Simulation summary

According to PBEsol, at 300 K with vibrations, Li$_2$BaHgSb$_2$ [P3m1] has a mean atomic volume at room temperature from the PBEsol functional with lattice vibrations of 26.48 Å³ per atom.
At the r2SCAN level, Zn$_2$(BO$_3$)(OH) [P2$_1$] shows a crystallographic density D$_x$ of 3.65 g/cm³, a decomposition energy ΔE$_d$ (compound minus competing phases) of 9 meV per atom and an energy of cohesion of 4.69 eV/atom.
At the HSE06 level, Ge5Te4Br2 [Cm] shows a calculated smallest direct gap of 0.87 eV.
At the r²SCAN+rVV10 level, Cs2HfSeS2 [Cmcm] shows a decomposition energy ΔE$_d$ (compound minus competing phases) of -25 meV per atom.
At the G0W0 with spin-orbit coupling level, Pb$_2$(BO$_3$)I [P321] shows a calculated band-gap energy of 4.25 eV.
At the LDA level, SrRuSi [P4/nmm] shows an E$_f$ of -0.62 eV/atom.
At the HSE06 level, Na2MgSiS4 [I-4] shows a calculated band-gap energy of 4.54 eV.
At the r²SCAN+rVV10 level, AlSbSe3 [Cmc21] shows an E$_f$ of -0.61 eV/atom.
According to r²SCAN+rVV10, BaAg2SiS4 [I-42m] has a crystallographic density D$_x$ of 4.67 g/cm³, a decomposition energy ΔE$_d$ (compound minus competing phases) of -25 meV per atom and an energy of cohesion of 4.28 eV/atom.
At the r²SCAN+rVV10 level, MgMn$_2$As$_2$ [P$\bar{3}$m1] shows a DOS effective mass of electrons m$_{de}$ of 4.07 m_0, a lightest principal electron mass of 1.16 m_0, a heaviest principal electron mass of 1.29 m_0, a CB to CB+1 separation ΔE at the CBM k-point of 0.65 eV, a hole density-of-states effective mass of 1.39 m_0 and a m$_h$* along the lightest direction of 0.30 m_0.
At the r²SCAN+rVV10 level, orthorhombic PdSe2 [Pbca] shows an average volume per atom of 21.9 Å³ per atom. Experimentally, it has a volume of 21.20 Å³/atom (diffraction).
At the r2SCAN level, CaPd$_2$Si$_2$ [I4/mmm] shows a current spin polarization P (majority minus minority) of 0.0 %.
At the r2SCAN level, cubic RuTe$_2$ shows an average volume per atom of 22.3 Å³ per atom. In the lab, RuTe2 (Pa-3) shows a volume of 21.75 Å³/atom (diffraction).
According to r²SCAN+rVV10, LuBeAlC$_2$ [P3m1] has a hole effective mass in the heaviest direction of 0.57 m_0, a splitting between the top two valence bands at the VBM of 0.00 eV, a minimum energy separation to the next conduction band for states near the CBM of 2.87 eV, a minimum VB1–VB2 splitting over states near the VBM of 0.00 eV and a limited conduction-band density-of-states mass of 1.44 m_0.
At the r2SCAN level, LiNbSi2O7·3H2O [P1] shows a crystallographic density D$_x$ of 2.80 g/cm³, a decomposition energy ΔE$_d$ (compound minus competing phases) of 31 meV per atom and an energy of cohesion of 5.03 eV/atom.
According to r2SCAN, Rb2W4O13 [Cmm2] has an E$_f$ of -2.37 eV/atom.
According to r²SCAN+rVV10, AgHgGaSe3 [C2] has a DOS effective mass of electrons m$_{de}$ of 0.16 m_0, a lightest principal electron mass of 0.14 m_0, a heaviest principal electron mass of 0.19 m_0, a CB to CB+1 separation ΔE at the CBM k-point of 1.14 eV, a hole density-of-states effective mass of 1.81 m_0 and a m$_h$* along the lightest direction of 0.81 m_0.
According to r2SCAN, AlBr$_2$O$_4$(ClO$_2$) [P1] has an E$_f$ of -0.50 eV/atom.
At the r2SCAN level, Nb$_8$C$_7$ [Fm$\bar{3}$m] shows an average interband ε$_2$ from 800 to 2500 nm of 33.1, a volume-normalized absorption cross-section of a small spherical particle in water, averaged over λ = 700–1350 nm of 6.2 μm² per μm³ and a volume-normalized absorption cross-section of a small spherical particle in water, averaged over λ = 400–700 nm of 14.1 μm² per μm³.
At the r2SCAN level, HoCuSnCl$_6$ [P3] shows a crystallographic density D$_x$ of 3.74 g/cm³ and a decomposition energy ΔE$_d$ (compound minus competing phases) of 41 meV per atom.
At the r2SCAN level, Ca2Pd2Zn [Immm] shows a total magnetic moment per atom of 0.00 Bohr magnetons per atom.
At the linear response in r²SCAN level, NaCaCu$_2$P$_2$ [P$\bar{3}$m1] shows an EPC constant λ of 0.20.
According to PBEsol, CuS [Cm] has an ω$_{log}$ of 10.9 meV and a twice the first moment of the Eliashberg function α²F(ω) of 118 meV².
At the r2SCAN level, LiPd3Al6 [P-3m1] shows a minimum plasma frequency over polarization directions of 6.39 eV, a solar absorptivity of a planar surface of 22 %, a localised surface plasmon Q factor (−ε$_1$/ε$_2$) for 633 nm light of 4.60, a R(633 nm) of 89 % and a visible light transmittance of a film 10 nm thick of 69 %.
According to HSE06+D3, AgHg$_2$GaTe$_4$ [Cm] has a calculated band-gap energy of 0.38 eV.
According to r²SCAN+rVV10, for the best-conducting or the mean polarisation, KTe [Cmcm] has a ħω at interband Im ε = 1 (best-conducting or mean polarization) of 2.14 eV and a lowest plasmon energy for the electric field along the most conductive direction or averaged over directions of 1.42 eV.
At the HSE06 with spin-orbit coupling level, K2AuAs [Cmcm] shows a calculated band-gap energy of 1.44 eV.
According to a learned potential, quasi-harmonic to first order, on a structure that the potential relaxed and DFT didn't, Ba2CoMoO6 [Fm-3m] has a direction-averaged linear CTE at room temperature (MLIP) of 10.1 ×10⁻⁶ K⁻¹, an average coefficient of linear thermal expansion between 300 and 1000 K from a machine-learned interatomic potential of 11.2 ×10⁻⁶ K⁻¹, a Grüneisen parameter γ at room temperature (MLIP) of 1.68, a constant-volume temperature derivative of pressure at room temperature from a machine-learned force field of 4.33 MPa/K, a linear thermal expansion coefficient along the a axis at room temperature from a machine-learning potential of 10.1 ×10⁻⁶ K⁻¹ and an α$_b$ (300 K, MLIP) of 10.1 ×10⁻⁶ K⁻¹.
At the HSE06 level, Mg2VN3 [Cc] shows a calculated smallest direct gap of 2.81 eV.
According to PBEsol, WBe$_2$ [Fd$\bar{3}$m] has a total magnetic moment per atom of 0.00 Bohr magnetons per atom.
According to r²SCAN+rVV10, GeSbAsO$_6$ [P312] has an E$_f$ of -1.52 eV/atom.
According to PBEsol, LaRhP [P$\bar{6}$m2] has a crystallographic density D$_x$ of 7.53 g/cm³ and a N(E$_F$) of 0.67 per eV per atom.